As1 Cu1 Mg1 P1 Y1 in P3m1, #156, 1:1 superlattice by DFT-r2SCAN => atomic volume 20 A^3/atom
Co4 Ir1 Pt1 Ti2 in P4/mmm, #123, 1:1 superlattice by PET-OMat-S (machine-learned potential) => atomic volume 13 A^3/atom
Cr1 Cu3 in Pm-3m, #221 by PET-OMat-S (machine-learned potential) (remark: not the ground state) => atomic volume 13 A^3/atom
Ge2 La2 Lu2 O1 in I4/mmm, #139 by DFT-HSE06 => atomic volume 24 A^3/atom
Ag1 Cu1 N4 P2 in I-4, #82, 1:1 superlattice by DFT-r2SCAN => atomic volume 10 A^3/atom
S1 Se1 Zn2 in P-4m2, #115, 4:4 superlattice by Stillinger-Weber (force field) => atomic volume 21 A^3/atom
Fe2 Ta3 in I4/mmm, #139 by PET-OMat-S (machine-learned potential) => atomic volume 16 A^3/atom
tetragonal BaO2 in I4/mmm, #139 by DFT-r2SCAN => atomic volume 17 A^3/atom [experiment: volume = 16.33 Å³/atom (diffraction)]